Computed values

Q: What does r2SCAN0 give for CuFeS2 [I-42d]?
A: The spin moment of Fe is 3.82 μB.
Measurements on it find an ordered moment of 3.57 μB (for Fe, at 4.2 K, by neutron diffraction, on a powdered natural specimen).